Calculated properties

| Formula | Symmetry | Case | Functional | Remark | Result | experimental value |
|---|---|---|---|---|---|---|
| CoNi3 | I4/mmm | - | PBEsol | - | net moment 0.87 μB per atom | CoNi3 (alloy, Fm-3m): saturation moment per atom 0.9625 μB (magnetic induction) |
| germanium oxide | - | slab cut parallel to the (001) plane, film thickness ~11 Å | PBE0@PBE | - | theoretical smallest direct gap 4.642 eV | - |
| BaSr | Pm-3m | - | PET-MAD-S 1.6 (machine-learned potential) | - | volume 59.7 Å³ per atom | - |
| P | Cmce | Se substituting for P, 1 in 24 | PBE+D3(BJ) | - | lattice constant a 3.341 Å; lattice constant b 10.25 Å; lattice constant c 4.070 Å; mean distance from the doped site to its 3 nearest neighbours 2.425 Å; change in volume per atom -1.444 % | - |
| Mg10CdPb(10-10) surface | P-62m | 4.8 Å thick layer | LDA | doubtful | density of states within about 0.2 eV of the Fermi level 0.670 states/eV per atom | - |
| B1 lanthanum monotelluride(001) surface | - | 13.0 Å thick layer | PBE | - | surface energy 0.36 J/m² | - |
| beta-Sn3N4 | P63/m | - | PET-OMAD-S (machine-learned potential) | without LO-TO splitting | top optical phonon 755 cm⁻¹ | - |
| BeZnO2 | P3m1 | point defect Cu_Be, substituted fraction x = 1/9 | PBE+D3(BJ) | - | net spin moment of the cell 1 μB; largest spin moment on one atom 0.532 μB | - |
| AuBe(001) surface | P213 | 7.0 Å thick layer | LDA | doubtful: it includes the strain energy of another functional's geometry | surface energy 1.50 J/m² | - |
| ordered Hf0.5Zr0.5Ti2VSi4 | Cmmm | - | PBEsol | doubtful: the cell and its end members may not have kept one structure | energy of mixing from ZrTi2VSi4 and HfTi2VSi4 in the Pmmm structure 0.183 meV/atom | - |
| ordered ZrSi0.5Ge0.5(100) surface | Pmn21 | 7.6 Å thick layer | PBEsol | - | density of states within about 0.2 eV of the Fermi level 0.496 states/eV per atom | - |
| MnP-type nickel monosilicide | - | - | r2SCAN | - | volume 11.9 Å³ per atom | volume 12.09 Å³/atom (diffraction) |
| TiVSi4 | P2/c | - | PBE | - | lattice constant a 4.703 Å; lattice constant b 8.465 Å; lattice constant c 4.705 Å; density 4.321 g/cm³; mean distance to the nearest neighbour 2.493 Å; β of the conventional cell 120.0 ° | - |
| ordered In0.5Al0.5Se0.5Te0.5 | P3m1 | two-dimensional (2D) nanosheet, 2 monolayers | rev-vdW-DF2 | doubtful | electron affinity 4.32 eV | - |
| silicon(IV) oxide | P1 | point defect V_O^0 (site 2 of 8), supercell size: 24 atoms | revPBE | - | theoretical widest gap near the Fermi level 4.830 eV; theoretical gap between filled and empty levels 4.830 eV | undoped SiO2 (quartz, P3121): band gap 9.0 eV (approximate) |
| CaC2-II | C2/c | (010) surface, 6.1 Å film | PBEsol | - | mean distance to the nearest neighbour 1.660 Å; distance between the film's outermost nuclei 4.758 Å; shortest distance between two atoms 1.259 Å | - |